Simulation summary

formula, symmetry, system, observed, functional, result
scheelite-type CaO4W, -, r²SCAN-relaxed geometry, "refractive index 1.94 (at 420 nm), size of the birefringence 0.017 (scheelite, single crystal, natural gem mineral)", "r2SCAN with spin-orbit coupling, by independent particles and with the shift to HSE06's gap, at 589 nm", index of refraction 2.01; linear birefringence 0.0454
α-Zr, P63/mmc, -, "shear modulus 35 GPa (hcp), Young's modulus 90 GPa, Poisson's ratio 0.33 (hcp, polycrystal, 97.6% purity, textured), C11 143.4 GPa (single crystal, ultrasonic), C12 72.8 GPa (hcp, single crystal, 298 K), C13 65.3 GPa (single crystal, 298 K)", LAK, orientation-averaged shear modulus G 47.2 GPa; isotropic Young's modulus 121 GPa; aggregate Poisson's ratio 0.280; elastic modulus C11 156 GPa; elastic modulus C12 61.2 GPa; elastic modulus C13 55.9 GPa
alpha-IrV, #65, -, -, rVV10, spin moment at the V site 0.00 Bohr magnetons
L12 TaRh3, Pm-3m, -, a = 3.86 Å (diffraction), PBE, a 3.892 Å